First-principles data

Compound, Space group, System, Method, Result, expt.
ordered Mg0.5Cd0.5S0.75Se0.25, "P3m1, no. 156", -, HSE06 hybrid DFT, calculated smallest direct gap 2.346 eV, -
ordered Mg0.25Zn0.75O, "P-4m2, no. 115", -, PBE0, calculated band gap 3.63 eV, "Mg0.25Zn0.75O (alloy, P63mc): band gap 3.83 eV (film, optical absorption)"
Rb2CaZnF6, "Fm-3m, no. 225", -, BEEF-vdW, calculated smallest direct gap 6.066 eV, -
Ta2Cr3Mn, "R-3m, no. 166", in the Ta2V3Mn lattice, HSE06 hybrid DFT, density of states within about 0.2 eV of the Fermi level 0.918 states/eV per atom, -